Simulation summary

1. BaZnOS (P63mc): r2SCAN+D4 (remark: without LO-TO splitting) highest phonon wavenumber at q = 0 (without LO–TO splitting) 611 cm^-1
2. AlTe (R3m): rev-vdW-DF2 (remark: without LO-TO splitting) highest phonon wavenumber at q = 0 (without LO–TO splitting) 426 cm^-1
3. monoclinic ordered ZnS0.6Te0.4 (C2, #5): hybrid DFT (HSE06) (remark: without LO-TO splitting) highest phonon wavenumber at q = 0 (without LO–TO splitting) 305 cm^-1
4. monoclinic O8 Pb1 Si1 Sn2 (C2/m, #12): DFT-PBEsol (remark: without LO-TO splitting) highest phonon wavenumber at q = 0 (without LO–TO splitting) 754 cm^-1
5. hexagonal ordered Ti3In0.5Ga0.5 (P-6m2, #187), in the unit cell of Ti6InBi: MACE-MPA-0 (machine-learned potential) (remark: without LO-TO splitting) highest phonon wavenumber at q = 0 (without LO–TO splitting) 188 cm^-1
6. CaSiTeO6 (P-6c2), +4.5% uniaxial strain along [0001], other dimensions held: DFT-PBEsol (remark: without LO-TO splitting) highest phonon wavenumber at q = 0 (without LO–TO splitting) 789 cm^-1
7. orthorhombic ordered Ge0.25Si0.75 (Pmmn, #59): DFT-PBEsol (remark: without LO-TO splitting) highest phonon wavenumber at q = 0 (without LO–TO splitting) 498 cm^-1 [measured: Ge0.25Si0.75 (diamond-type random alloy, Fd-3m): highest zone-centre phonon 502 cm⁻¹ (film, 300 K, Raman scattering)]
8. orthorhombic lanthanum fluoride sulfide (LaSF) (Pnma, #62): DFT (r2SCAN) (remark: without LO-TO splitting) highest phonon wavenumber at q = 0 (without LO–TO splitting) 328 cm^-1
9. monoclinic Ba2 Ga2 O5 (C2/m, #12): DFT-PBEsol (remark: without LO-TO splitting) highest phonon wavenumber at q = 0 (without LO–TO splitting) 632 cm^-1
10. cubic Ba4 Pt1 (Pm-3m, #221): DFT (r2SCAN) (remark: without LO-TO splitting) highest phonon wavenumber at q = 0 (without LO–TO splitting) 91 cm^-1
11. Mg3HgTe4 (P-43m), +1.5% uniaxial strain along [001]: PET-OMat-S (machine-learned potential) (remark: without LO-TO splitting) highest phonon wavenumber at q = 0 (without LO–TO splitting) 257 cm^-1
12. TiRh3 (Pm-3m), +3% uniaxial strain along [111], other dimensions held: DFT-PBEsol (remark: without LO-TO splitting) highest phonon wavenumber at q = 0 (without LO–TO splitting) 225 cm^-1
13. CuGa2AsS2 (I-4m2), +2% uniaxial strain along [100]: DFT (r2SCAN) (remark: without LO-TO splitting) highest phonon wavenumber at q = 0 (without LO–TO splitting) 344 cm^-1
14. KCa2TaO5 (Immm): r2SCAN+D3(BJ)-ATM (remark: without LO-TO splitting) highest phonon wavenumber at q = 0 (without LO–TO splitting) 750 cm^-1
15. rhombohedral Al1 B1 N2 (R3m, #160), (0001) biaxial strain, ε = +1%: DFT (r2SCAN) (remark: without LO-TO splitting) highest phonon wavenumber at q = 0 (without LO–TO splitting) 1023 cm^-1
16. KGeO6I (P312), +2.4% uniaxial strain along [1-100]: DFT (r2SCAN) (remark: without LO-TO splitting) highest phonon wavenumber at q = 0 (without LO–TO splitting) 717 cm^-1
17. EuGe2-type barium disilicide, at 1 GPa: PET-OMAD-S (machine-learned potential) (remark: without LO-TO splitting) highest phonon wavenumber at q = 0 (without LO–TO splitting) 424 cm^-1 [measured: BaSi2 (orthorhombic, Pnma): highest zone-centre phonon 486 cm⁻¹ (film, Raman microscopy)]
18. rhombohedral Ba1 Mg1 Te2 (R3m, #160): DFT (r2SCAN) (remark: without LO-TO splitting) highest phonon wavenumber at q = 0 (without LO–TO splitting) 219 cm^-1
19. tetragonal As1 Ba1 Cl1 Mg1 (P4/nmm, #129): DFT-PBEsol (remark: without LO-TO splitting) highest phonon wavenumber at q = 0 (without LO–TO splitting) 283 cm^-1
20. rhombohedral barium germanate (BaGeO3) (R-3, #148): DFT (r2SCAN) (remark: without LO-TO splitting) highest phonon wavenumber at q = 0 (without LO–TO splitting) 695 cm^-1
21. Ag2CO3 (P21/m), at 5 GPa: MACE-MPA-0 (machine-learned potential) (remark: without LO-TO splitting) highest phonon wavenumber at q = 0 (without LO–TO splitting) 1459 cm^-1
22. orthorhombic Ba1 Cu2 O3 (Cmmm, #65): HSE12 (remark: without LO-TO splitting) highest phonon wavenumber at q = 0 (without LO–TO splitting) 615 cm^-1
23. V5Ni (Cmmm), at 1.5 GPa: DFT (r2SCAN) (remark: without LO-TO splitting) highest phonon wavenumber at q = 0 (without LO–TO splitting) 310 cm^-1
24. orthorhombic As3 Ga4 N1 (Pmm2, #25): DFT-PBEsol (remark: without LO-TO splitting) highest phonon wavenumber at q = 0 (without LO–TO splitting) 533 cm^-1